Computed values

* ScBiO4 (space group P2/c): DFT (LDA) (remark: doubtful: it includes the strain energy of another functional's geometry) E_f -2.3 eV/atom
* ordered AlP0.6As0.4 (space group C2, monoclinic): MACE-MPA-0 (machine-learned potential) softest optical mode frequency at q = 0 (negative if unstable) 127.4 cm-1
* K2SrNi2S4 (space group C2/m): MACE-MPA-0 (machine-learned potential) E_f -1.0 eV/atom
* GaAl3N2P2 (space group Pm, monoclinic): MACE-MPA-0 (machine-learned potential) softest optical mode frequency at q = 0 (negative if unstable) 111.3 cm-1
* Be2HgZnSe4 (space group Cm, monoclinic): MACE-MPA-0 (machine-learned potential) volume per atom 22 A^3/atom
* ilmenite-type MgGeO3 (space group R-3, rhombohedral): DFT-PBEsol a 4.962 Å, lattice constant c 13.76 Å, D_calc 4.923 g/cm3, nearest-neighbor distance averaged over all atoms 1.902 Å, mean interatomic distance between magnesium and its 6 nearest neighbouring atoms 2.099 Å [observed: a = 4.937, c = 13.741 Å (298 K, X-ray powder diffraction), density = 4.97 g/cm³ (ilmenite)]
* ZnGaNO (space group Pmc21, orthorhombic): DFT-r2SCAN average lattice thermal conductivity at room temperature 38.43 W m-1 K-1, lattice thermal conductivity (κxx + κyy + κzz)/3 at room temperature with one isotope per element 40.12 W m-1 K-1
* CsAlTe2 (space group Ama2, orthorhombic): DFT-r2SCAN calculated band gap Eg 2.5 eV
* ZrAlB4 (space group Pmmm, orthorhombic), 1 + 1 superlattice: DFT-PBEsol longitudinal acoustic velocity (polycrystalline average) 9.355 km/s, shear sound speed (polycrystalline) 5.511 km/s, Debye temperature ΘD from the average sound velocity 865.4 K
* scheelite ScVO4, +1.5% biaxial strain in the (001) plane, other dimensions held: WC strain energy 6.181 meV atom⁻¹, mean in-plane stress σ∥ (positive = tensile) 6.171 GPa
* Li4TiSnN4 (space group C2/m, monoclinic): DFT-r2SCAN (remark: doubtful) electron band mass 1.17 m_0
* TaNbCo2Si2 (space group P-4m2, tetragonal), +1.5% biaxial strain in the (001) plane: DFT-r2SCAN strain energy 8.209 meV atom⁻¹, mean in-plane stress σ∥ (positive = tensile) 5.883 GPa
* paraguanajuatite (Bi2Se3), -1.5% uniaxial strain along [0001]: rVV10 softest optical mode frequency at q = 0 (negative if unstable) 40.57 cm-1
* ordered Sc0.5Ga0.5N (space group R-3m, rhombohedral): SCAN electron band mass 0.39 m_0
* CaZnGa2Al (space group I-4m2, tetragonal): BEEF-vdW volume per atom 20 A^3/atom
* Li2MgZnBi2 (space group P-4m2, tetragonal): PET-OMat-S (machine-learned potential) softest optical mode frequency at q = 0 (negative if unstable) 38.34 cm-1
* AgAu2InSb2 (space group P-4m2, tetragonal): PET-OMat-S (machine-learned potential) volume per atom 25 A^3/atom
* ordered MgSb0.25As1.75 (space group P1, triclinic): DFT-PBEsol (remark: doubtful) orientationally averaged effective hole mass (harmonic average) 0.562 m_0
* Fe3Ge (space group Fm-3m): DFT-HSE06 calculated band gap Eg 0.0 eV
* ordered Mg0.25Cd0.75Te (space group I-42m, tetragonal): r²SCAN+rVV10+SOC E_f -0.6 eV/atom
* Cu2GeS2Se (space group Imm2, orthorhombic), +1% biaxial strain in the (001) plane: DFT-HSE06 strain energy 1.106 meV atom⁻¹, mean in-plane stress σ∥ (positive = tensile) 0.897 GPa
* Sn2TaNbO7 (space group Cm): DD-RSH-CAM+SOC calculated band gap Eg 3.0 eV
* NaLiZnO2 (space group P3m1): DFT-HSE06 calculated band gap Eg 3.4 eV
* Ti3MoRh2 (space group P4/mmm, tetragonal): WC (remark: doubtful: it includes the strain energy of another functional's geometry) E_f -0.6 eV/atom